First-principles data

Q: What does GGA-PBEsol give for Lu$_2$Ge$_2$O$_7$ (space group C2/m, no. 12)?
A: The elastic Debye temperature is 387.0 K.

Q: What does HSEsol give for the (10-10) surface of SnGe (space group P63/mmc) (11.2 Å film, hydrogen-capped) (remark: doubtful: this k-mesh is coarse for a metal)?
A: The electron affinity is 3.75 eV.

Q: What does r2SCAN meta-GGA give for Ta$_2$MoSi$_2$ (space group P4/mbm, no. 127)?
A: The lattice constant a is 6.550 Å and the lattice constant c is 3.538 Å.

Task: estimate the HSE06 hybrid DFT result for the (010) face of TiV$_6$Mo$_5$ (space group Cmmm, no. 65) (6.5-Å-thick slab) (remark: doubtful: it includes the strain energy of another functional's geometry).
Answer: surface energy 3.03 J/m²

Q: What does PET-OMat-S (machine-learned potential) give for CaLa3Rh4Sn8 (space group Cm)?
A: The shear modulus (Hill average) is 26.09 GPa, the Young's modulus (Hill average) is 69.51 GPa, the highest zone-centre vibration of the computed cell is 176.5 cm⁻¹, the energy of mixing from CaRhSn2 and LaRhSn2 in the Cmcm structure is -0.617 meV/atom, the Poisson's ratio (Hill average) is 0.332 and the longitudinal speed of sound in a polycrystal is 3.613 km/s.

Q: What does RPA@r2SCAN give for CrWB$_2$ (space group I4$_1$md, no. 109)?
A: The energy of mixing from CrB and WB in the I41/amd structure is 9.066 meV/atom.

Q: What does TPSS give for Cr$_2$Fe$_4$AlGa (space group P-4m2, no. 115) (remark: doubtful: it includes the strain energy of another functional's geometry)?
A: The energy of mixing from CrFe2Al and CrFe2Ga in the F-43m structure is 42.27 meV/atom.

Q: What does r2SCAN meta-GGA give for a neutral H interstitial in MgZn6O7 (space group Cm) (28-atom cell, from the pure elements)?
A: The formation energy is 1.69 eV.

Q: What does r2SCAN meta-GGA give for Na2C2PN (space group Pmm2)?
A: The volume is 19.5 Å³ per atom.

Q: What does HSEsol give for V$_\text{Mo}^{0}$ (next to 8 Mo) in TaMo$_2$ (space group P-3m1, no. 164) (36-atom simulation cell)?
A: The density of states within about 0.4 eV of the Fermi level is 0.513 states/eV per atom.

Task: estimate the r2SCAN+D3(BJ) result for the (010) face of InAl$_2$N$_3$ (space group Cc, no. 9) (14.6-Å-thick slab).
Answer: surface energy 2.31 J/m²

Q: What does r2SCAN meta-GGA give for Ge$_4$Si$_9$C (space group Cm, no. 8)?
A: The density of states within about 0.4 eV of the Fermi level is 0.050 states/eV per atom, the shear modulus (Hill average) is 69.88 GPa, the Young's modulus (Hill average) is 168.3 GPa, the Poisson's ratio (Hill average) is 0.204, the Vickers hardness (empirical estimate) is 10.55 GPa and the longitudinal speed of sound in a polycrystal is 7.380 km/s.

Q: What does HSE06 hybrid DFT give for V$_\text{Al}^{0}$ (next to 6 Al, 2 Mo, 2 Ni and 2 Ti) in TiMoNi$_2$Al$_4$ (space group Pmm2, no. 25) (pure-element reservoirs, 32-atom supercell) (remark: doubtful: it includes the strain energy of another functional's geometry)?
A: The formation energy is 1.95 eV.

Q: What does sX-LDA give for the (010) face of InAlPAs (space group Cm, no. 8) (10.2-Å-thick slab)?
A: The calculated smallest direct gap is 1.624 eV.

Task: estimate the PBEsol+SOC result for the (110) surface of Ir4Co (space group I4/m) (8.4 Å film).
Answer: magnetic moment 0.31 μB per atom

Task: estimate the HSE06 hybrid DFT result for Al$_4$ZrSiO$_{10}$ (space group Amm2, no. 38).
Answer: hole mass (harmonic mean over directions) 1.234 m_e

Q: What does r2SCAN meta-GGA give for Ca2YCu2 (space group P4/mbm)?
A: The density of states within about 0.4 eV of the Fermi level is 0.686 states/eV per atom.

Task: estimate the r2SCAN meta-GGA result for the (100) face of Ta$_2$NbGa$_2$ (space group P4/mbm, no. 127) (13.7-Å-thick slab).
Answer: surface energy 2.85 J/m²

Task: estimate the MGGAC result for In$_2$CrMnO$_6$ (space group P1, no. 1).
Answer: largest spin moment on one atom 3.773 μB

As measured, ZrS2 (P-3m1) has an ionisation energy of 6.9 eV (single crystal, (001) face, photoemission threshold).
Task: estimate the vdW-DF3-opt1 result for a sheet of ZrS2 (space group R-3m) (1 layer).
Answer: ionization energy 6.53 eV

Q: What does r2SCAN+SOC give for V$_\text{Si}^{0}$ (site 2 of 3) in La$_2$Rh$_3$GaSi$_4$ (space group P-4m2, no. 115) (pure-element reservoirs, 30-atom supercell) (remark: doubtful: it includes the strain energy of another functional's geometry)?
A: The formation energy is 1.96 eV.

Task: estimate the HSE06 hybrid DFT result for Al$_\text{Ge}^{0}$ in Ni$_4$AlGe (space group Pmc2$_1$, no. 26) (24-atom simulation cell).
Answer: density of states within about 0.4 eV of the Fermi level 0.332 states/eV per atom

Task: estimate the PBEsol+D3 result for the (10-11) face of MgZn$_2$N$_2$ (space group P-3m1, no. 164) (10.2-Å-thick slab) (remark: doubtful: it includes the strain energy of another functional's geometry).
Answer: surface energy 1.78 J/m²

Task: estimate the HSEsol result for YbCo$_2$Si$_2$ (space group Fmmm, no. 69).
Answer: density of states within about 0.4 eV of the Fermi level 0.353 states/eV per atom

Q: What does r2SCAN meta-GGA give for Pb2Ta2O7 (space group C2/m)?
A: The calculated band gap is 3.32 eV.

Task: estimate the HSE06 hybrid DFT result for Te substituting for Br (site 3 of 6) in RbGaBr6 (space group P1) (1 in 18) (remark: doubtful: it includes the strain energy of another functional's geometry).
Answer: substitution energy 2.33 eV

Q: What does GGA-PBEsol give for Co4ZnGa3 (space group R-3m) (remark: without LO-TO splitting)?
A: The highest zone-center phonon is 262 cm⁻¹.

Experimentally, bulk Ir (phase not stated) has a band gap of 0 eV (metallic, no gap).
Task: estimate the WC result for the (0001) surface of Ir (space group P63/mmc) (15.5 Å film).
Answer: calculated band gap 0.00 eV

Q: What does mBEEF give for the (110) face of Hf$_2$NiC (space group Cmcm, no. 63) (16.4-Å-thick slab)?
A: The density of states within about 0.2 eV of the Fermi level is 0.524 states/eV per atom.

Task: estimate the HSE06 hybrid DFT result for a neutral Sc-on-Ag antisite in Sc2AgSi2 (space group P4/mbm) (30-atom cell).
Answer: density of states within about 0.4 eV of the Fermi level 0.350 states/eV per atom

Task: estimate the SOGGA result for Mn$_6$AlGa (space group P4/mmm, no. 123).
Answer: density of states within about 0.4 eV of the Fermi level 1.356 states/eV per atom, spin polarisation near the Fermi level 16.79 %, largest spin moment on one atom 1.033 μB, magnetocrystalline anisotropy (positive for an easy axis) -0.068 meV/atom, magnetocrystalline anisotropy per volume (positive for an easy axis) -0.962 MJ/m³ and orbital moment of the most magnetic element 0.005 μB

Task: estimate the r2SCAN meta-GGA result for Sb substituting for Ge (next to 4 Ge) in GeSi2 (space group P-3m1) (1 in 16) (remark: doubtful).
Answer: substitution energy 1.05 eV